First-principles data

PBE0@PBE run on alpha-N4Si3 in No. 159, -2.4% biaxial strain in the (0001) plane finished: calculated smallest direct gap = 7.356 eV; vs experiment: unstrained N4Si3 (P31c): optical gap = 5.6 eV (powder, diffuse reflectance edge)
DFT (LDA) run on ZnSc2SiO6 in I4/m finished: lattice constant a = 5.118 Å, lattice constant c = 7.135 Å, density = 4.965 g/cm³, mean distance to the nearest neighbour = 1.835 Å, shortest distance from O to its first shell of neighbours = 1.695 Å, longest distance from O to its first shell of neighbours = 1.873 Å
revPBE run on Lu-Y-Os-Mg compound LuYOsMg in No. 216, +0.8% uniaxial strain along [110] finished: density of states within about 0.2 eV of the Fermi level = 0.600 states/eV per atom, mean Fermi velocity = 4.539 10⁵ m/s
DFT-PBEsol run on indium gallium aluminum antimonide In3Ga2AlSb6 in No. 8, -0.75% biaxial strain in the (001) plane finished: lattice constant a = 23.07 Å, lattice constant b = 4.444 Å, lattice constant c = 7.772 Å, density = 5.479 g/cm³, mean distance to the nearest neighbour = 2.698 Å, shortest distance from Al to its first shell of neighbours = 2.646 Å
DFT (r2SCAN) run on AsCaO6V in No. 8, -0.5% biaxial strain in the (001) plane finished: volume = 14.2 Å³/atom
DFT-PBE run on ilmenite CdO3Ti in No. 148 (remark: doubtful) finished: hole mass (harmonic mean over directions) = 1.692 m_e
PET-OMAD-S (machine-learned potential) run on barium calcium titanium oxide BaCaTi2O6 in No. 225, +2% biaxial strain in the (110) plane finished: lowest optical phonon at the zone centre (negative if imaginary) = -209.9 cm⁻¹
MACE-MPA-0 (machine-learned potential) run on scandium indium aluminum nitride Sc3InAlN5 in No. 160 finished: bulk modulus = 200 GPa
DFT-PBEsol run on Pd-Au-Sn-Bi compound PdAuSn6Bi2 in No. 3, +2.4% biaxial strain in the (100) plane (remark: doubtful) finished: density of states within about 0.2 eV of the Fermi level = 0.390 states/eV per atom
DFT (r2SCAN) run on In2AlAs3 in Pm, -1.2% uniaxial strain along [100] finished: volume = 26.3 Å³/atom
PET-OMat-S (machine-learned potential) run on Ta2MoSi6 in Immm finished: shear modulus (Hill average) = 135.4 GPa, Young's modulus (Hill average) = 326.1 GPa, Poisson's ratio (Hill average) = 0.204, longitudinal speed of sound in a polycrystal = 6.728 km/s, transverse speed of sound in a polycrystal = 4.103 km/s, elastic Debye temperature = 555.0 K
HSE06@PBE run on AsLiSe2 in No. 8 finished: calculated band gap = 0.79 eV; vs experiment: AsLiSe2 (Cc): band gap = 1.11 eV (powder)
PET-OMAD-S (machine-learned potential) run on O9TeW2 in No. 65, +3% shear strain between [001] and [010] finished: energy relative to the unstrained cell = 2.342 meV/atom, shear stress = 1.615 GPa
revPBE run on FeCo6Pt in P4/mmm, +1.5% biaxial strain in the (110) plane, other dimensions held finished: density of states within about 0.2 eV of the Fermi level = 1.142 states/eV per atom, spin polarisation near the Fermi level = -70.48 %, largest spin moment on one atom = 2.560 μB
GFN1-xTB (tight binding) run on GeSi6Sn in No. 111 finished: volume = 23.3 Å³/atom
PBE+D3(BJ) run on SeSnTe in No. 186, at 1.5 GPa finished: change in volume = -2.783 %
vdW-DF-C09 run on Cl2Cs2F4Si in No. 139, +0.5% biaxial strain in the (110) plane finished: mean electron effective mass = 0.58 m_e
PET-OMat-S (machine-learned potential) run on copper sulfide CuS in No. 131 finished: formation energy = -0.13 eV/atom; vs experiment: CuS (covellite, P63/mmc): formation enthalpy = -53.1 kJ/mol (298.15 K)
DFT-PBEsol run on barium strontium tantalum oxide Ba3SrTa2O9 in No. 164 finished: lattice constant a = 5.943 Å, lattice constant c = 7.575 Å, density = 7.207 g/cm³, mean distance to the nearest neighbour = 2.180 Å, shortest distance from Ba to its first shell of neighbours = 2.901 Å, longest distance from Ba to its first shell of neighbours = 2.974 Å; vs experiment: a = 5.95, c = 7.47 Å (powder)
DFT-PBE run on Fe-Pt-Ni compound Fe2PtNi in No. 139 finished: net magnetic moment = 1.60 μB/atom
DFT-PBEsol run on B2 RuTi finished: density of states within about 0.2 eV of the Fermi level = 0.263 states/eV per atom, mean Fermi velocity = 6.907 10⁵ m/s
DFT-PBE run on erbium yttrium chromium phosphide ErY3Cr16P4 in No. 191 finished: lattice constant a = 5.128 Å, lattice constant c = 15.30 Å
PBE+D3(BJ) run on H2O4PRb in No. 122 finished: calculated smallest direct gap = 5.417 eV
optB88-vdW run on MnZnS2 in P-3m1 (remark: not the ground state) finished: largest spin moment on one atom = 4.425 μB
PBE+D3 run on Cu4NH in P-43m finished: lowest optical phonon at the zone centre (negative if imaginary) = 47.32 cm⁻¹
DFT-PBEsol run on IMg2P in No. 156 (remark: without LO-TO splitting) finished: highest zone-center phonon frequency = 404 cm-1
DFT (LDA) run on MoSe3TeZr in No. 156 finished: density of states within about 0.2 eV of the Fermi level = 0.415 states/eV per atom
MACE-MPA-0 (machine-learned potential) run on A15-type GeV3 finished: formation energy = -0.33 eV/atom; vs experiment: formation enthalpy = -0.3659 eV/atom (cubic, 298 K)
DFT-PBE run on scandium aluminum indium nitride Sc5AlIn2N8 in No. 3, -0.75% biaxial strain in the (001) plane finished: calculated smallest direct gap = 1.296 eV
rVV10 run on BiS3Sb in No. 12, on the lattice of BiSbSe3 finished: mean electron effective mass = 0.28 m_e
DFT-PBEsol run on titanium zirconium molybdenum silicide TiZrMoSi6 in No. 3 finished: volume = 14.4 Å³/atom
DFT-PBE run on magnesium zinc oxide MgZn2O3 in No. 186 finished: calculated smallest direct gap = 1.323 eV; vs experiment: MgZn2O3 (alloy, P63mc): band gap = 3.99 eV (film, optical transmission)